Cd2HgZnS4 [Pm], -1.5% biaxial strain in the (001) plane
functional: PBEsol
computed E_gap: 0.71 eV

chalcopyrite As2GeZn, P = 2 GPa
functional: r2SCAN0
computed E_gap: 1.97 eV
expt.: As2GeZn (I-42d) at ambient pressure: band gap = 1.15 eV

ordered Al2Se2Te0.5S0.5 [Pmm2, #25], under biaxial strain of +3% in the (100) plane, other dimensions fixed
functional: GW (G₀W₀@r2SCAN)
computed E_gap: 3.76 eV

CH4N2Se [Pmc21], +1.8% shear strain between [100] and [001]
functional: HISS
computed E_gap: 4.47 eV

AuCuTi [P6/mmm, #191]
functional: LDA
computed E_gap: 0.00 eV

ordered ZnS0.25Se0.75 [Amm2, #38], uniaxially strained by -1.5% along [010]
functional: PBEsol
computed E_gap: 1.32 eV

SiGe4C3 [I-42m], +4.5% biaxial strain in the (100) plane, other dimensions held
functional: LDA+SOC
computed E_gap: 0.18 eV

ordered NaInS1.5Te0.5 [C2, #5], lattice parameters set to Ag2In2S3Te values
functional: M06
computed E_gap: 3.37 eV